Compound  Symmetry  System  Method  Remark  Result  measured
GeSi2  Cm  +1.6% uniaxial strain along [010], other dimensions held  PET-OMat-S (machine-learned potential)  -  energy difference ΔE with respect to the unstrained lattice 2.376 meV atom⁻¹; uniaxial normal stress (compression negative) 2.025 GPa  -
Cd2SeTe  P3m1  -1.5% biaxial strain in the (0001) plane  GGA-PBEsol  -  lattice parameter along the a axis 4.367 Å; c-axis lattice parameter 7.349 Å; mass density 5.902 g/cm^3; average nearest-neighbour interatomic distance 2.662 Å; shortest center-to-vertex distance in the Se coordination polyhedron 2.621 Å; longest Se bond length in the first coordination shell 2.654 Å  -
VMoO5  #85  -  LDA  -  N(E) within ~0.4 eV of E_F 0.334 states/eV per atom; largest atomic spin magnetic moment 0.003 Bohr magnetons  ordered moment 0.41 μB (for V, 2 K, neutron powder diffraction)
PdNiSi2  #6  -  MACE-MPA-0 (machine-learned potential)  -  min. optical phonon freq. at Γ (imag. as negative) 89.47 cm^-1  -
InAlAsSb  #160  -  GGA-PBEsol  -  lattice parameter along the a axis 4.337 Å; c-axis lattice parameter 21.13 Å; mass density 4.900 g/cm^3; average nearest-neighbour interatomic distance 2.556 Å  -
Cu2ZnSnS4  I-4  +2% biaxial strain in the (001) plane  GGA-PBE  -  cell volume per atom 20.8 Å³/atom  unstrained Cu2ZnSnS4 (I-4): volume 20.02 Å³/atom (293 K, diffraction)
anatase-type SnO2  #141  -  HSE06@PBE  -  computed minimum direct band gap 3.698 eV  SnO2 (P42/mnm): band gap 3.6 eV (0 K)
Na2O  #194  at 0.5 GPa  PBE0+D4  -  computed energy band gap 3.65 eV  -
ordered Ti0.5Hf0.5C  #186  -  PET-OMat-S (machine-learned potential)  -  cell volume per atom 14.0 Å³/atom  -
TaVN2  #123  at 5 GPa  GGA-PBE  -  computed energy band gap 0.00 eV  -
LiAg2  #164  -  r²SCAN  -  N(E) within ~0.2 eV of E_F 0.280 states/eV per atom; average band velocity magnitude at E_F 11.62 10⁵ m/s  -
α-WO3  #130  +2.4% biaxial strain in the (001) plane  r²SCAN  doubtful  electron effective mass m* 0.27 mₑ  unstrained WO3 (P21/c): electron mass 0.9 m_e (298 K, approximate value)
GeBiGaS4  #119  at 1 GPa  LAK  -  N(E) within ~0.2 eV of E_F 0.055 states/eV per atom  -
ordered Mg0.125Zn0.875S  #156  +3% biaxial strain in the (0001) plane  GGA-PBE  -  cell volume per atom 21.4 Å³/atom  -
MnFe5Sn2Ge2  #8  +3% uniaxial strain along [100], other dimensions held  GGA-PBE  -  net magnetization 1.13 μB per atom  -
In3Ga4AlSe8  #156  -  PBE+D3(BJ)  -  electron effective mass m* 0.10 mₑ  -
WMo2Te6  P3m1  -  rev-vdW-DF2  -  cell volume per atom 25.6 Å³/atom  -
CuAu-I-type GaSb0.5As0.5  -  +0.75% biaxial strain in the (100) plane  PET-OMAD-S+D3(BJ) (machine-learned potential)  -  min. optical phonon freq. at Γ (imag. as negative) 65.65 cm^-1  -
Ti6CN5  #10  +2.25% shear strain between [010] and [100]  GFN1-xTB (tight binding)  -  energy difference ΔE with respect to the unstrained lattice 1.643 meV atom⁻¹; shearing stress 2.482 GPa  -
WSSe  R3m  -0.75% biaxial strain in the (0001) plane  GFN1-xTB (tight binding)  without LO-TO splitting  highest optical phonon frequency at Γ 422 cm^-1  WSSe (P3m1): highest zone-centre phonon 422 cm⁻¹ (film, 1 layer, 10 K, Raman)
h-MgO  -  at 4 GPa  GW (G0W0 from PBE)  -  computed energy band gap 5.98 eV  MgO (rock-salt, Fm-3m) at ambient pressure: band gap 7.8 eV (approximate)
kappa-phase Hf9Mo4Ni  -  -  GGA-PBE  -  computed E_g sampled on the k-grid (possibly larger than the full-zone gap, set to 0 when less than 0.1 eV) 0.00 eV  -
Rh2O3(II)-type Ga2O3  -  -  GGA-PBEsol  -  isotropic shear modulus μ (Hill approximation) 100.8 GPa; E_Hill 262.5 GPa  Ga2O3 (β, C2/m): shear modulus 88 GPa (298 K, Voigt average of measured single-crystal stiffnesses), Young's modulus 261 GPa (single crystal, thin suspended crystal, nanomechanical resonator)
GeBi2Sb2Te7  #156  -  rev-vdW-DF2  -  cell volume per atom 32.5 Å³/atom  -